- monoclinic ordered Sn₀.₅Ge₀.₅Se₂ (#12), (100) in-plane biaxial strain of +0.75%: BEEF-vdW atomic volume 28.0 Å^3/atom
- Ga3AlN4 (P-43m), +1.6% uniaxial strain along [001]: r2SCAN atomic volume 11.2 Å^3/atom
- rhombohedral ordered ZnS₀.₇₅Te₀.₂₅ (#160): r²SCAN+SOC atomic volume 21.7 Å^3/atom
- Mg2Hg2ZnS5 (R3m), -0.75% biaxial strain in the (11-20) plane: PBEsol atomic volume 22.8 Å^3/atom
- orthorhombic ordered Ta₀.₅Nb₀.₅Bi (#25), (010) in-plane biaxial strain of -1%: rev-vdW-DF2 atomic volume 23.4 Å^3/atom
- hexagonal LiO (lithium oxide) (#189), uniaxial strain ε = +1% along [1-100]: r2SCAN atomic volume 8.1 Å^3/atom; vs experiment: unstrained LiO (P63/mmc): volume 8.37 Å³/atom (diffraction)
- wurtzite CdSe (#186): PBEsol+D3 atomic volume 27.1 Å^3/atom; vs experiment: volume 28.05 Å³/atom (diffraction)
- CrB4 (Immm), -1.6% biaxial strain in the (001) plane: PBEsol atomic volume 7.1 Å^3/atom; vs experiment: unstrained CrB4 (Immm): volume 7.45 Å³/atom (diffraction)
- rhombohedral RbMgN₃O₆ (#146): r²SCAN-L atomic volume 12.4 Å^3/atom
- orthorhombic ordered RbLi₂P₀.₅Sb₀.₅ (#25): optPBE-vdW atomic volume 26.7 Å^3/atom
- monoclinic intermetallic Ta₄ZrNb (#10): PET-OMAD-S (machine-learned potential) atomic volume 18.2 Å^3/atom
- tetragonal MnSi₄ (manganese silicide) (#139): PBEsol atomic volume 14.3 Å^3/atom